Computed values

* Sb2AlP2As in P3m1, No. 156: r2SCAN enthalpy of formation -0.07 eV/atom
* ScP in P63/mmc: MACE-MPA-0 (machine-learned potential) enthalpy of formation -1.45 eV/atom [expt.: ScP (Fm-3m): formation enthalpy -343 kJ/mol (298 K, Knudsen effusion at 1767-2209 K)]
* Cd3Be3SSe5 in P3m1, No. 156: PET-OMAD-S (machine-learned potential) enthalpy of formation -0.61 eV/atom
* ZrMoSn2S4Se4 in P3m1, No. 156: LAK (remark: doubtful: it includes the strain energy of another functional's geometry) enthalpy of formation -0.68 eV/atom
* Ta5NbRu6 in C2/m, No. 12: rSCAN (remark: doubtful: it includes the strain energy of another functional's geometry) enthalpy of formation -0.34 eV/atom
* B2AlP3 in P3m1, No. 156: LDA enthalpy of formation -0.25 eV/atom
* In2AlSb3 in P3m1, No. 156: LDA (remark: doubtful: it includes the strain energy of another functional's geometry) enthalpy of formation -0.11 eV/atom
* BiSbSe3, sheet: PET-MAD-S 1.6 (machine-learned potential) enthalpy of formation -0.34 eV/atom
* Ga3N2P in P3m1: r2SCAN (remark: doubtful: it includes the strain energy of another functional's geometry) enthalpy of formation -0.38 eV/atom
* Pb2SnTiO6 in P4/mmm: LAK enthalpy of formation -2.19 eV/atom
* PbHfTa2Se8 in Cm, No. 8: AM05 (remark: doubtful: it includes the strain energy of another functional's geometry) enthalpy of formation -0.60 eV/atom
* CuSnO2 in P4mm, No. 99: SevenNet-l3i5 (machine-learned potential) (remark: doubtful: it includes the strain energy of another functional's geometry) enthalpy of formation -0.85 eV/atom
* Be2CGe in P63/mmc, No. 194: PET-OMat-S (machine-learned potential) (remark: doubtful: it relaxed to a cell whose proportions differ from the given one's by over 8%) enthalpy of formation 0.26 eV/atom
* Ni2ZnCu in Fm-3m, No. 225: PBEsol enthalpy of formation -0.13 eV/atom
* TiTaRu2 in P2/m: PBE enthalpy of formation -0.17 eV/atom
* Ru3NiSi8 in Cmmm, No. 65: r2SCAN (remark: doubtful: it includes the strain energy of another functional's geometry) enthalpy of formation -0.29 eV/atom
* ordered Sn0.5Ge0.25Si0.25 in P3m1, No. 156: MS2 (remark: doubtful: it includes the strain energy of another functional's geometry) enthalpy of formation 0.13 eV/atom
* Si3CGe2 in P3m1, No. 156: LDA enthalpy of formation 0.32 eV/atom
* K2TaNbO6 in Pm: LDA (remark: doubtful: it includes the strain energy of another functional's geometry) enthalpy of formation -3.06 eV/atom
* RbP2BiSe6 in P21, No. 4: PET-OMat-S (machine-learned potential) enthalpy of formation -0.41 eV/atom
* SnZn2O3 in I-4m2, No. 119: PBEsol enthalpy of formation -1.25 eV/atom
* HfO2 in P42/nmc, No. 137: PW91 (remark: doubtful: it includes the strain energy of another functional's geometry) enthalpy of formation -3.48 eV/atom [expt.: HfO2 (monoclinic, P21/c): formation enthalpy -1144.7 kJ/mol (298 K)]
* CuAu-ordered GaAs0.5Sb0.5: SCAN enthalpy of formation -0.24 eV/atom
* Hf3VCN3 in Amm2, No. 38, FM state: WC (remark: doubtful: it includes the strain energy of another functional's geometry) enthalpy of formation -1.47 eV/atom
* PbCdSe2 in R3m, No. 160: PBE enthalpy of formation -0.48 eV/atom
* HfTaMo2Si4 in Pmmm: revPBE (remark: doubtful: it includes the strain energy of another functional's geometry) enthalpy of formation -0.18 eV/atom
* In3Ga5Sb8 in Pm: PET-OMAD-S (machine-learned potential) enthalpy of formation -0.09 eV/atom
* CuAu-I ordered InGaAs2 in P-4m2: SCAN (remark: doubtful: it includes the strain energy of another functional's geometry) enthalpy of formation -0.33 eV/atom
* Ta2O5 in Pmmn, No. 59: PBE (remark: doubtful: it includes the strain energy of another functional's geometry) enthalpy of formation -2.94 eV/atom [expt.: Ta2O5 (phase not stated): formation enthalpy -489 kcal/mol (298 K)]
* Ge3C in P-4m2, No. 115: MACE-MPA-0 (machine-learned potential) (remark: doubtful: it relaxed to a cell whose proportions differ from the given one's by over 8%) enthalpy of formation 0.42 eV/atom
* RbYCdN2 in P-4m2: LDA enthalpy of formation -0.57 eV/atom
* Ti2MoCN2 in Imm2, No. 44: optB86b-vdW (remark: doubtful: it includes the strain energy of another functional's geometry) enthalpy of formation -1.21 eV/atom